DFT results

Task: estimate the DFT (PBE) result for wurtzite ZnSe(11-20) (4.0 Å thick).
Answer: E_vac − E_VBM 6.03 eV
Experimentally, ZnSe (phase not stated) has an ionisation energy of 6.82 eV (photothreshold).

Task: estimate the PBE+D3(BJ) result for a sheet of β-GaSe [P63/mmc] (3 layers).
Answer: E_vac − E_VBM 5.33 eV
Measurements on GaSe (P-6m2) find an ionisation energy of 5.4 eV (ultraviolet photoemission in ultrahigh vacuum).

Task: estimate the DFT-LDA result for a 2D slab of rhombohedral BiSbSeTe2 [R3m] (3 ML) (remark: doubtful).
Answer: E_vac − E_VBM 5.10 eV

Task: estimate the HSE06@PBE result for a (001) slab of GaN (roughly 8 angstroms thick).
Answer: E_vac − E_VBM 5.36 eV

Task: estimate the DFT-LDA result for a 2D slab of tungstenite (WS2) [P63/mmc] (3 ML).
Answer: E_vac − E_VBM 5.38 eV
In experiments on WS2 (R3m), the ionisation energy is 5.74 eV (film, 1 layer).

Q: What does PBE0@PBE give for orthorhombic Cs2Pt3S2Se2(110) [Fmm2] (5.6 Å thick) (remark: doubtful: the step to a band edge, which was taken from another method's bands, may not hold here)?
A: The E_vac − E_VBM is 4.48 eV.

Q: What does HSE03 give for trigonal ordered Si0.5Ge0.5(11-20) [P3m1] (H-terminated 7.9 Å slab)?
A: The E_vac − E_VBM is 4.95 eV.

Task: estimate the PBE0@PBE result for alpha-cristobalite GeO2(100) (5.0 Å thick).
Answer: E_vac − E_VBM 10.19 eV

Q: What does r2SCAN meta-GGA give for rhombohedral AlBAs2(11-20) [R3m] (13.0 Å thick)?
A: The E_vac − E_VBM is 4.99 eV.

Task: estimate the HSE06@PBE result for trigonal Sn3SeTe2(11-20) [P-3m1] (8.7 Å thick).
Answer: E_vac − E_VBM 4.61 eV

Q: What does HSE06 hybrid DFT give for monoclinic MgPb4SnS6(110) [P2/m] (3.6 Å thick)?
A: The E_vac − E_VBM is 4.12 eV.

Task: estimate the DFT (PBEsol) result for monoclinic ordered Sn0.2Ge0.8Se0.4Te0.6(010) [Cm] (4.1 Å thick).
Answer: E_vac − E_VBM 4.60 eV

Q: What does rev-vdW-DF2 give for a sheet of PbSnO2 [P4/nmm] (2 layers)?
A: The E_vac − E_VBM is 5.46 eV.

Q: What does DFT (PBE) give for tetragonal ordered Hf0.5Ti0.5O2(001) [P-421m] (12.3 Å thick)?
A: The E_vac − E_VBM is 5.23 eV.

Task: estimate the DFT (PBE) result for orthorhombic SrCO3(110) [Pnma] (8.4 Å thick).
Answer: E_vac − E_VBM 5.31 eV

Q: What does r2SCAN+D4 give for a 2D slab of rhombohedral Sb2S3 [R-3m] (thickness 1 layer)?
A: The E_vac − E_VBM is 5.94 eV.

Task: estimate the revPBE result for orthorhombic Ge3Si2C(100) [Imm2] (9.1 Å thick).
Answer: E_vac − E_VBM 4.67 eV

Task: estimate the HSE06@PBE result for a sheet of Mo2S2SeTe [Cm] (2 layers) (remark: doubtful).
Answer: E_vac − E_VBM 3.97 eV

Q: What does r2SCAN meta-GGA give for the (010) surface of SnGeN2 [Ima2] (7.7 Å film)?
A: The E_vac − E_VBM is 4.86 eV.

Task: estimate the DFT (PBE) result for antifluorite K2S(111) (8.6 Å thick).
Answer: E_vac − E_VBM 3.20 eV

Task: estimate the r2SCAN meta-GGA result for monoclinic ordered In0.75Ga0.25Sb(010) [Cm] (9.3 Å thick).
Answer: E_vac − E_VBM 4.79 eV

Q: What does r2SCAN meta-GGA give for orthorhombic BaAg2TiS4(010) [I222] (3.5 Å thick)?
A: The E_vac − E_VBM is 5.95 eV.

Task: estimate the MS2 result for rhombohedral perovskite BiAlO3(11-20) (10.8 Å thick).
Answer: E_vac − E_VBM 5.82 eV

Q: What does HSE06@PBE give for trigonal ordered Mg0.5Zn0.5O(11-20) [P3m1] (9.9 Å thick)?
A: The E_vac − E_VBM is 7.21 eV.

Q: What does r2SCAN meta-GGA give for rock-salt AgCl(001) [Fm-3m] (10.9 Å thick)?
A: The E_vac − E_VBM is 5.76 eV.
Measurements on AgCl (Fm-3m) find an ionisation energy of 6 eV (photoemission threshold).

Q: What does DFT (PBEsol) give for a (110) slab of MgSiN2 (thickness ≈ 10 Å, indices referred to the ordered cell, Be substituted for the outermost Mg)?
A: The E_vac − E_VBM is 6.32 eV.

Q: What does HSE06 hybrid DFT give for the (100) surface of SnSi2 [C2/m] (12.3 Å film, hydrogen-capped)?
A: The E_vac − E_VBM is 4.81 eV.

Task: estimate the DFT (PBEsol) result for a (110) slab of InSb (roughly 9 angstroms thick).
Answer: E_vac − E_VBM 4.63 eV

Task: estimate the r2SCAN meta-GGA result for a (10-10)-oriented surface of zincite (ZnO) (11.4 Å thick).
Answer: E_vac − E_VBM 5.87 eV
Measurements on it find an ionisation energy of 7.82 eV ((10-10) face).

Q: What does PBE+D3(BJ) give for a 2D slab of orthorhombic HfNCl [Pmmn] (thickness 1 layer)?
A: The E_vac − E_VBM is 6.15 eV.

Task: estimate the HSE06 hybrid DFT result for rhombohedral ordered AlP0.5Sb0.5(11-20) [R3m] (10.3 Å thick).
Answer: E_vac − E_VBM 5.36 eV

Task: estimate the r2SCAN meta-GGA result for tetragonal Bi2O2Te(101) [I4/mmm] (7.6 Å thick).
Answer: E_vac − E_VBM 4.33 eV